When In2PtCe in Cmcm is calculated with r²SCAN (remark: doubtful: it includes the strain energy of another functional's geometry), the enthalpy of formation is -0.80 eV atom⁻¹.
When Zn4Mg3CdSe8 in P3m1 is calculated with HSE, the calculated bandgap energy is 2.21 eV.
We ran PET-OMAD-S (machine-learned potential) on BiNbSc in I4/mmm and found that its enthalpy of formation is -0.38 eV atom⁻¹.
When Si24H56BiI9N4 in P-1 is calculated with r²SCAN, the Debye temperature (elastic) is 112.6 K.
When Sc2LuLa3O9 in P3m1 ((0001) in-plane biaxial strain of -1%) is calculated with HSE, the cell parameter a is 3.677 Å, the unit-cell parameter c is 17.79 Å, the theoretical density is 6.581 g/cm3, the average nearest-neighbor distance is 2.249 Å, the minimum first-shell distance around Sc is 2.020 Å and the longest Sc bond length in the first coordination shell is 2.484 Å.
In experiments on WMnBa2O6 (Fm-3m), the ordered moment is 4.5 μB (for Mn, give or take 0.1, at 2 K, by neutron diffraction, on a powder). We ran HSE on WMnBa2O6 in I4/mmm (remark: not the ground state) and found that its maximum site-projected spin moment is 4.432 μ_B.
When Co3U2Si in P6_3/mmc is calculated with LDA (VWN), the density of electronic states g(E) within roughly 0.4 eV on either side of the Fermi level is 1.581 states/eV per atom and the maximum site-projected spin moment is 0.000 μ_B.
We ran HSE on NiO2 in Fm-3m (remark: doubtful: it includes the strain energy of another functional's geometry) and found that its relative energy E_rel (reference: P-3m1 structure) is 982.4 meV per atom.
When Au3PSSe3 in Cm is calculated with GGA-PBEsol (remark: without LO-TO splitting), the maximum zone-center phonon frequency (no LO-TO splitting) is 479 cm-1.
When Rh4NiFe5 in P3m1 is calculated with HSE (remark: doubtful: it includes the strain energy of another functional's geometry), the enthalpy of formation is -0.08 eV atom⁻¹.
When Ga2Al3MnY3 in P-62m is calculated with optPBE-vdW, the volume per atom is 20.2 Å3/atom.
We ran r2SCAN+rVV10 on SnMgSSe in P6_3mc (constrained to the CdSnSSe lattice) and found that its median optical transition energy is 4.548 eV.
We ran PBEsol+DMFT on RhAuMnHf in F-43m (constrained to the HfMnIrRh lattice) and found that its calculated bandgap energy is 0.00 eV.
When BaCdNH in P63mc is calculated with GGA-PBEsol, the volume per atom is 18.3 Å3/atom.
When Hg2Zn3S3Te2 in R3m is calculated with MACE-MPA-0 (machine-learned potential), the K0 is 46 GPa.
We ran HSE03 on Ni4Co2Fe3Mn in Pmm2 and found that its net magnetization is 2.00 μB per atom.
We ran PET-MAD-S 1.6+D3(BJ) (machine-learned potential) on NbInF8 in Amm2 and found that its K0 is 46 GPa.
We ran rSCAN on GaNiCr4C2 in P-6m2 and found that its enthalpy of formation is 0.09 eV atom⁻¹.
We ran r²SCAN on GaScRbF7 in Amm2 (uniaxial strain ∥ [001]: -2.4%) and found that its strain energy is 2.816 meV per atom and its uniaxial stress σ (positive in tension) is -2.432 GPa.
When La6PAs5 in C2/m is calculated with HSE (remark: doubtful: the gap is so narrow that the bands may be crossed or inverted), the calculated lowest direct bandgap is 0.521 eV.
We ran SG4 on ScYSe in P4/nmm and found that its K0 is 80 GPa.
When C2ClNO in P-1 (under 1 GPa pressure) is calculated with HSE06+D3, the calculated bandgap energy is 4.95 eV.
When Pd2NpSi2 in I4/mmm is calculated with DFT-LDA (remark: not the ground state), the volume per atom is 16.1 Å3/atom.
We ran TM on PbPd5As in P4/mmm (constrained to the Pd5PbP lattice) and found that its density of electronic states g(E) within roughly 0.2 eV on either side of the Fermi level is 0.418 states/eV per atom.
We ran DFT-LDA on SrWNiAs2 in I-4m2 and found that its enthalpy of formation is -0.47 eV atom⁻¹.
When Zr2SrBaAs4O16 in C2/m (shear strain of +3.6% between the [010] and [001] directions) is calculated with HSE, the calculated lowest direct bandgap is 5.507 eV.
When C18H14O2Te2 in P-1 is calculated with rVV10, the calculated lowest direct bandgap is 0.780 eV.
When Ga5AlP2Sb4 in C2 is calculated with r²SCAN, the volume per atom is 25.7 Å3/atom.
When TiPt2S3Se3 in P3m1 (+0.8% biaxial strain in the (0001) plane) is calculated with HSE06+D3, the volume per atom is 20.8 Å3/atom.
When SeBr3 in Cm (under 2 GPa pressure) is calculated with r2SCAN+D3(BJ), the volume per atom is 28.0 Å3/atom.
We ran r²SCAN on Pt2Sc3Mg in P4/mmm (constrained to the MgSc3Ni2 lattice) and found that its average nearest-neighbor distance is 2.827 Å and its avg. NN distance at the Pt site (8 neighbors) is 2.789 Å.
We ran PET-MAD-S 1.6 (machine-learned potential) on Sn3TeS3Se2 in P3m1 (remark: doubtful: it includes the strain energy of another functional's geometry) and found that its enthalpy of formation is -0.38 eV atom⁻¹.